DFT results

Within r2SCAN meta-GGA, Sc2Zr3S7 (P-1) is found to have a volume per atom of 20.1 Å3/atom.
LiBi2 (I4/mmm) was studied in r²SCAN+rVV10, where its volume per atom equals 25.8 Å3/atom.
Within r2SCAN meta-GGA, LiMgF3 (R3c) is found to have a volume per atom of 9.9 Å3/atom.
SrGa₂I₄ (Cmmm, #65) was studied in a fit to the RPA's screening (on r²SCAN's bands), where its inverse screening length equals 1.10 Å⁻¹.
Within r²SCAN+rVV10, ZrNiAl (P6̄2m, #189) is found to have a magnetic moment per atom of 0.00 Bohr magnetons per atom.
Within a calculation of effective masses (r²SCAN on HSE06's structure, without spin-orbit coupling), K2LuScS4 (P2/c) is found to have a hole effective mass in the lightest direction of 0.55 m₀, a largest principal effective mass of holes of 4.78 m₀, a splitting between the top two valence bands at the VBM of 0.00 eV, a smallest splitting between the lowest and next conduction bands near the conduction band minimum of 0.00 eV, a smallest energy separation to the next band among states near the valence band maximum of 0.00 eV and a r2SCAN mean effective mass m* of the heavier carrier type of 0.79 m₀.
Within r2SCAN meta-GGA, Li₄SrSb₂ (P6₃/mmc, #194) is found to have a calculated band gap of 0.96 eV.
SrCu₃O₄ (Pmmm, #47) was studied in rev-vdW-DF2, where its mass density equals 5.38 g/cc, its ΔE vs. competing phases equals 59 meV per atom and its Fermi-level density of states equals 0.25 per eV per atom.
Within HSE06 hybrid DFT, Ta₂Pt₃S₈ (Pbam, #55) is found to have a calculated band gap of 1.25 eV.
ordered CsCdI₀.₅Br₂.₅ (I422, #97) was studied in r²SCAN+rVV10, where its conduction-band density of states effective mass equals 0.24 m₀, its electron effective mass in the lightest direction equals 0.21 m₀, its maximum directional electron effective mass equals 0.27 m₀, its interband spacing to the next-higher band at the electron band edge equals 3.85 eV, its DOS effective mass md* for holes equals 2.36 m₀ and its hole effective mass in the lightest direction equals 1.07 m₀.
Within r2SCAN meta-GGA, RhSn₂ (I4/mcm, #140) is found to have a volume per atom of 19.7 Å3/atom. Experiment gives it a volume of 19.37 Å³/atom (diffraction).
Within r²SCAN+rVV10, Bi₂TeO₄Br₂ (Imm2, #44) is found to have a magnetic moment per atom of 0.00 Bohr magnetons per atom.
NdBiO₄ (C2/c, #15) was studied in HSE06 hybrid DFT (remark: 4f levels left out), where its calculated band gap equals 2.30 eV.
Li5Ni3N3 (P-62m) was studied in r²SCAN+rVV10, where its minimum ħω_p over polarizations equals 1.26 eV, its flat-surface solar absorptance equals 54 %, its LSPR quality factor −ε′/ε″ (λ = 633 nm) equals 0.26, its reflectance (633 nm) equals 47 %, its daylight transmittance at a film thickness of 10 nm equals 63 % and its reflectivity difference ΔR between polarisations at λ = 633 nm equals 63 points.
Ba₃Ni₄P₄H₂ (P4mm, #99) was studied in r2SCAN meta-GGA, where its volume per atom equals 18.4 Å3/atom.
NaOsO3 (Cmcm) (no spin) was studied in r2SCAN meta-GGA, where its mass density equals 8.09 g/cc, its atomization energy per atom equals 4.88 eV atom⁻¹ and its Fermi-level density of states equals 0.569 per eV per atom.
KCO (I4/mmm, #139) was studied in HSE06 hybrid DFT, where its calculated band gap equals 3.61 eV.
Within r²SCAN+rVV10, TlPdPS₄ (I4/mcm, #140) (remark: without LO-TO splitting) is found to have a highest Γ-point phonon frequency of 578 1/cm.
magnesite (MgCO3) (R-3c) was studied in a fit to the RPA's screening (on r²SCAN's bands), where its inverse screening length equals 1.51 Å⁻¹.
Within r2SCAN meta-GGA, Li₆O₂(O₂) (P3₁, #144) is found to have a calculated minimum direct energy gap of 4.33 eV.
Within r²SCAN+rVV10, CsGaSe₃ (P2₁/c, #14) is found to have a mass density of 4.60 g/cc, a ΔE vs. competing phases of 5 meV per atom and an atomization energy per atom of 3.32 eV atom⁻¹.
Sr3As8P6 (P21/c) was studied in r2SCAN meta-GGA, where its optical dielectric constant equals 9.36.
Within r2SCAN meta-GGA, Pt₂CuZn (Fm3̄m, #225) is found to have a magnetic moment per atom of 0.00 Bohr magnetons per atom.
Within r2SCAN meta-GGA, K₂BeSnSb₂ (Pm, #6) is found to have an E_form of -0.34 eV atom⁻¹.